Simulation summary

SrF (P4/mmm)
functional: DFT-PBE
average volume per atom: 23.0 A^3/atom

Tl6VI8 (I4/mmm)
functional: r²SCAN+U+rVV10
remark: the magnetic order is undecided
largest site-resolved magnetic moment: 2.65 μ_B
magnetization: 0.06 T
min(E_non-FM) − E_FM: 0.0 meV per magnetic atom

A15 Mo3Ge (Pm-3n)
functional: DFT-r2SCAN
shear modulus G: 127 GPa
Young's modulus E: 327 GPa

Mg2HgTl (P6_3/mmc)
functional: DFT-r2SCAN
average volume per atom: 23.2 A^3/atom

NbMnAs (P-62m)
functional: DFT-r2SCAN
E_form: -0.52 eV per atom

TlAuI2 (I4_1/amd)
functional: DFT-r2SCAN
magnetization M: 0.00 μB/atom

TaO (tantalum monoxide) (Pm-3m), treated as non-magnetic
functional: DFT-PBE
density: 12.93 g/cm^3
E_coh: 7.59 eV per atom
density of states at the Fermi energy: 0.31 per eV per atom

RbGeBr3 (rubidium germanium bromide) (Pna2_1)
functional: DFT-r2SCAN
density: 3.69 g/cm^3
formation energy with respect to competing phases: -12 meV atom⁻¹
E_coh: 2.92 eV per atom

rock-salt PbTe (Fm-3m)
functional: r²SCAN+rVV10
density: 8.14 g/cm^3
formation energy with respect to competing phases: -283 meV atom⁻¹
E_coh: 3.29 eV per atom
expt.: density 8.16 g/cm³ (300 K), cohesive energy 465 kJ/mol (heats of formation)

LiGaSi2N4 (I-4)
functional: DFT-r2SCAN
average volume per atom: 9.8 A^3/atom

La2MgMnNi8 (P-4m2)
functional: DFT-r2SCAN
E_form: -0.22 eV per atom

Rb2SbBrCl4 (Cm)
functional: DD-RSH-CAM with spin-orbit coupling
theoretical DD-RSH-CAM direct–fundamental gap difference E_g,dir − E_g: 0.26 eV

RbCuZnS2 (I4/m)
functional: DFT-r2SCAN
magnetization M: 0.00 μB/atom

LaMnI (P-3m1)
functional: r²SCAN+rVV10
largest site-resolved magnetic moment: 3.60 μ_B
magnetization: 0.00 T
magnitude of the spin polarization at the Fermi level: 0.0 %
min(E_non-FM) − E_FM: -307 meV per magnetic atom

CsMnVO4 (I-4)
functional: r²SCAN+U
largest site-resolved magnetic moment: 3.94 μ_B
magnetization: 0.00 T
min(E_non-FM) − E_FM: -5.8 meV per magnetic atom

CaFeO3 (Pnma)
functional: DFT-r2SCAN
largest site-resolved magnetic moment: 3.44 μ_B
magnetization: 0.00 T
min(E_non-FM) − E_FM: -6 meV per magnetic atom
expt.: ordered moment 3.5 μB (for Fe, the larger of two Fe moments, in a spiral model, at 15 K, by neutron diffraction, on a powder)